DFT results

| Formula | Symmetry | Theory | Mean atomic volume [Å³ per atom] | experiment |
|---|---|---|---|---|
| VMoO5 | P4/n | r²SCANh | 13 | volume = 13.30 Å³/atom (diffraction) |